First-principles data

Q: What does GFN1-xTB (tight binding) give for gallium monoarsenide (uniaxial strain ε = -3% along [001])?
A: The E_strained − E_unstrained is 3.567 meV/atom and the uniaxial normal stress (compression negative) is -1.524 GPa.

Task: estimate the SCAN result for C5Hf2Si3 (space group P3m1, trigonal).
Answer: electron effective mass 0.71 m_e

Task: estimate the RPBE result for CuAu-ordered Ga0.5Al0.5N (space group P-4m2, tetragonal) ((110)-plane biaxial strain: -1.5%, cell clamped out of plane).
Answer: calculated smallest valence-to-conduction band gap at the same k-point 2.888 eV

Task: estimate the r2SCAN result for ordered Sn0.5Ge0.5 (space group P63/mmc, hexagonal).
Answer: polycrystalline longitudinal elastic wave velocity vl 3.529 km/s, speed of sound (shear waves, polycrystal) 1.670 km/s and Debye temperature derived from elastic moduli 193.3 K

Q: What does vdW-DF2 give for C3InNb4 (space group P63/mmc, hexagonal) (uniaxial strain ε = +1.6% along [0001])?
A: The DOS within ~0.4 eV of EF is 0.274 states/eV per atom.

Q: What does rev-vdW-DF2 give for SeTe7V3W (space group Pm, monoclinic)?
A: The DOS within ~0.4 eV of EF is 0.654 states/eV per atom.

Q: What does PBEsol give for lead scandium tantalum oxide (space group Amm2, orthorhombic) (remark: without LO-TO splitting)?
A: The ω_max(Γ) is 742 cm⁻¹.
Measurements on Pb2ScTaO6 (Fm-3m) find a highest zone-centre phonon of 830 cm⁻¹ (Raman scattering).

Q: What does optB88-vdW give for MoS2Se2W (space group Pm, monoclinic) (remark: doubtful: it includes the strain energy of another functional's geometry)?
A: The formation energy is -0.81 eV/atom.